DFT results

Q: What does PBE give for GdLiSn in F-43m, No. 216?
A: The ΔEf is -0.5 eV/atom.

Q: What does r²SCAN give for GdNi5 in F-43m, No. 216?
A: The ΔEf is -0.1 eV/atom.
Experimentally, GdNi5 (P6/mmm) has a formation enthalpy of -165 kJ/mol (powder, direct synthesis calorimetry).

Task: estimate the r²SCAN result for Rh6SrTl4 in P-6m2, No. 187.
Answer: ΔEf 0.1 eV/atom

Q: What does r²SCAN+U give for BiCrO6Te in P-31c, No. 163?
A: The ΔEf is -1.7 eV/atom.

Task: estimate the r²SCAN result for InPPd5 in P4/mmm, No. 123.
Answer: ΔEf -0.6 eV/atom

Q: What does r²SCAN give for Cr3CsOS4 in C2/m, No. 12?
A: The ΔEf is -1.3 eV/atom.

Task: estimate the r²SCANh result for As3Cl2KO4 in P1, No. 1.
Answer: ΔEf -1.4 eV/atom

Task: estimate the r²SCAN result for AsGdRh in I4_1md, No. 109.
Answer: ΔEf -1.2 eV/atom

Q: What does r²SCAN give for TiCo6Ge6 in P6/mmm?
A: The ΔEf is -0.1 eV/atom.

Q: What does r²SCAN give for C2Co5Mg2Ni in P4/mmm, No. 123?
A: The ΔEf is 0.0 eV/atom.

Q: What does r²SCAN+rVV10 give for Cu4NaSi2 in R-3m, No. 166?
A: The ΔEf is 0.0 eV/atom.

Q: What does r²SCAN+rVV10 give for CoS2Zn in P3m1, No. 156?
A: The ΔEf is -0.7 eV/atom.

Task: estimate the r²SCAN result for AsAt3Ba3 in P2_1/m, No. 11.
Answer: ΔEf -1.7 eV/atom

Task: estimate the r²SCAN result for potassium tricyanomethanide in P-6m2, No. 187.
Answer: ΔEf 0.0 eV/atom

Task: estimate the r²SCAN+U result for Sr2NiRhO6 in C2/m.
Answer: ΔEf -1.9 eV/atom

Task: estimate the r²SCAN result for BeC2Li2O6 in P1, No. 1.
Answer: ΔEf -2.0 eV/atom

Q: What does r²SCAN give for Fe6Ga6Ti in C2/m, No. 12?
A: The ΔEf is -0.2 eV/atom.

Task: estimate the r²SCAN result for CoH4Ti in I4_1/amd, No. 141.
Answer: ΔEf -0.2 eV/atom

Task: estimate the r²SCAN+rVV10 result for vacancy-ordered double perovskite rubidium hexachloropalladate.
Answer: ΔEf -1.5 eV/atom

Task: estimate the r²SCAN result for HgK2S2 in I4/mmm, No. 139.
Answer: ΔEf -1.0 eV/atom

Q: What does HSE06 give for ordered Ba0.5Ca0.5TiN2 in P4mm, No. 99?
A: The ΔEf is -1.4 eV/atom.

Task: estimate the r²SCAN result for AlC4Y in I4_1/amd, No. 141.
Answer: ΔEf 0.0 eV/atom

Q: What does HSE06 give for LuAlO3 in P63cm?
A: The ΔEf is -3.4 eV/atom.

Task: estimate the r²SCAN result for NaMgF3 in P4/mbm.
Answer: ΔEf -3.5 eV/atom
In experiments on NaMgF3 (Pnma), the formation enthalpy is -1716 kJ/mol (298 K).

Task: estimate the r²SCAN+rVV10 result for Cs5Te3 in I4/m, No. 87.
Answer: ΔEf -1.2 eV/atom

Q: What does PBE give for Rb3TaSe4 in R3c?
A: The ΔEf is -1.1 eV/atom.

Q: What does r²SCAN+rVV10 give for nickel(III) phosphate in C2/c, No. 15?
A: The ΔEf is -1.8 eV/atom.

Q: What does r²SCANh give for O7Pb2Te2 in Ima2, No. 46?
A: The ΔEf is -1.1 eV/atom.

Task: estimate the r²SCAN+U result for F5NV4 in C2, No. 5.
Answer: ΔEf -2.1 eV/atom

Task: estimate the r²SCAN result for C2IrNa2 in P-3m1, No. 164.
Answer: ΔEf 0.2 eV/atom

Task: estimate the r²SCAN+D4 result for F2Hg4S in Fmm2, No. 42.
Answer: ΔEf -0.8 eV/atom

Q: What does r²SCAN give for BaAl2Sb2O7 in R32?
A: The ΔEf is -2.5 eV/atom.